Calculated properties

- rhombohedral ScCd2SbO6 (No. 146): DFT-r2SCAN lattice thermal conductivity along a at 300 K by the Boltzmann equation in r2SCAN 4.54 W/(m K), lattice thermal conductivity along b at 300 K by the Boltzmann equation in r2SCAN 4.54 W/(m K), lattice thermal conductivity along c at 300 K by the Boltzmann equation in r2SCAN 4.36 W/(m K), free path beyond which half of the heat is carried at 300 K by the Boltzmann equation in r2SCAN 66.2 nm, mean lattice thermal conductivity with one isotope of each element at 300 K by the Boltzmann equation in r2SCAN 4.50 W/(m K), share of the heat-carrying phonons' scattering that is by four-phonon collisions at 300 K by the Boltzmann equation in r2SCAN 12.0 %
- orthorhombic Mn2WB4 (No. 71): DFT-PBEsol formation energy -0.45 eV per atom
- rhombohedral ZrMnO3 (No. 161): r²SCAN, with HSE06's ε∞ static dielectric constant 24.2
- orthorhombic InMnBr3 (No. 62): r²SCAN+U+rVV10 largest atomic moment 4.52 μB, magnetisation 0.00 T, lead of parallel spins over the best other order -1 meV per magnetic atom
- LN-type zinc metatitanate: r²SCAN+U net magnetic moment 0.00 μB per atom
- orthorhombic AlVB (No. 63): DFT-r2SCAN formation energy -0.58 eV per atom
- orthorhombic Zr4ON3 (No. 65): DFT-r2SCAN phonon-limited resistivity at 300 K along the best direction in r2SCAN, with any correction for spin-orbit coupling 20.64 μΩ cm
- pilsenite (Bi4Te3) (No. 166), (0001)-oriented surface: DFT (LDA) surface energy 0.24 J/m²
- Ba5Bi2O2 (P4/mmm): r²SCAN+rVV10 volume 33.9 Å³ per atom
- tetragonal IrAcI (No. 129): rev-vdW-DF2 formation energy -0.85 eV per atom
- tetragonal SnCrAsO6 (No. 102): r²SCAN+DMFT at 600 K with no U on the anions photon energy at which an insulator's absorption reaches 5 per μm by DMFT 2.9 eV, solar absorptance of an insulator's 200 nm film by DMFT 16 %, absorption coefficient at 633 nm by DMFT 0.5 per μm, reflectance at 633 nm by DMFT 16 %, gap of the paramagnet in DMFT's optics 1.2 eV
- orthorhombic Zr2HfN4 (No. 62): DFT-r2SCAN bulk modulus 209 GPa
- cubic TlLi (No. 227): DFT-r2SCAN volume 21.8 Å³ per atom [experiment: TlLi (Pm-3m): volume = 20.32 Å³/atom (diffraction)]
- rhombohedral Lu4S3 (No. 166): phonons alone in r²SCAN, at 300 K mean free path of electrons at 300 K in r2SCAN 5.4 nm
- hexagonal MoTiN2 (No. 194): DFT-r2SCAN shear modulus 139 GPa, Young's modulus 364 GPa
- rhombohedral molybdenum triboride (No. 166): DFT-r2SCAN bulk modulus 280 GPa
- orthorhombic ZnLaCsTe3 (No. 63): r²SCAN's bands fitted to HSE06's (with spin-orbit coupling) band gap of the bands used, in HSE06 with spin-orbit coupling 2.04 eV
- K3Ag(SCN)4 (P21/c): DFT-r2SCAN formation energy -0.35 eV per atom
- Rh2In5 (P63/mmc), (20-21) surface: r²SCAN+rVV10 surface energy 1.06 J/m²
- tetragonal Bi2Pd4Ba (No. 140): DFT-r2SCAN density 10.35 g/cm³, energy above competing phases 13 meV/atom, cohesive energy 3.79 eV/atom, states at Fermi level 0.57 per eV per atom
- orthorhombic ZnCa2Te2S (No. 36): DFT-HSE06 volume 29.2 Å³ per atom
- orthorhombic In4PdCa (No. 51), spin-orbit: if heavy: DFT-r2SCAN logarithmic mean energy of the phonons that couple in r2SCAN, with any correction for spin-orbit coupling 8.4 meV, London penetration depth without defects in r2SCAN, with any correction for spin-orbit coupling 52 nm, coherence length without defects in r2SCAN, with any correction for spin-orbit coupling 3600 nm, product of λ and the phonons' mean square energy in r2SCAN, with any correction for spin-orbit coupling 49 meV²
- rhombohedral Sb3Te2 (No. 166), (01-15)-oriented surface: DFT-r2SCAN work function 4.65 eV
- Sr2NiTaO6 (I4/m), (100) surface: DFT-r2SCAN surface energy 1.33 J/m²
- KOH (P21/c): optB86b-vdW formation energy -1.44 eV per atom [experiment: KOH (P21/m): formation enthalpy = -1.4712 eV/atom (298 K)]
- Sc5Si2Bi2 (Cmce): the Boltzmann equation for a metal (on r²SCAN's electron-phonon coupling, with PBEsol's spin-orbit correction) mean free path of electrons at 300 K in r2SCAN, with any correction for spin-orbit coupling 4.9 nm, phonon-limited resistivity at 300 K 83.02 μΩ cm, resistivity at 300 K of a square wire 8 nm wide in r2SCAN, with any correction for spin-orbit coupling 82.1 μΩ cm, Drude lifetime of the electrons at 300 K in r2SCAN, with any correction for spin-orbit coupling 20.7 fs, ratio of the highest to the lowest resistivity by direction in r2SCAN, with any correction for spin-orbit coupling 4.76, phonon-limited resistivity at 300 K along the best direction in r2SCAN, with any correction for spin-orbit coupling 57.99 μΩ cm
- rhombohedral Ni3Co4 (No. 146): r²SCAN+rVV10 width of the hyperbolic range of photon energy 0.00 eV, chroma C* 4, lightness L* 83, redness a* 4, yellowness b* -1, least plasma energy over polarisations 6.43 eV
- Ruddlesden-Popper Mo2Sr3O7 (No. 139): DFT-r2SCAN largest atomic moment 0.82 μB, magnetisation 0.00 T, size of the spin polarisation at Fermi level 0.00 %, lead of parallel spins over the best other order -135 meV per magnetic atom
- cubic Ga7Ni3 (No. 229): DFT-PBEsol density 7.61 g/cm³, energy above competing phases -16 meV/atom, states at Fermi level 0.22 per eV per atom
- orthorhombic VScO3 (No. 73), temperature: 300: Boltzmann equation in r²SCAN+U (remark: without scattering by spins) mean lattice thermal conductivity in r2SCAN+U at 300 K 16.13 W/(m K), lattice thermal conductivity in its worst direction at 300 K by the Boltzmann equation in r2SCAN+U 14.96 W/(m K), ratio of the best direction's lattice thermal conductivity to the worst's at 300 K by the Boltzmann equation in r2SCAN+U 1.12
- rhombohedral Sr6BiAlB6O18 (No. 148): DFT-HSE06 calculated least direct gap 5.59 eV, calculated band gap with spin-orbit coupling 4.48 eV
- antiperovskite BiCa3N: G0W0@r²SCAN complexity factor of the holes by G0W0 1.9, hole mass by G0W0, in the lightest direction 0.19 mₑ, hole mass by G0W0, in the heaviest direction 0.19 mₑ, assured complexity factor of the holes by G0W0 1.9, assured density-of-states mass of the holes by G0W0 0.29 mₑ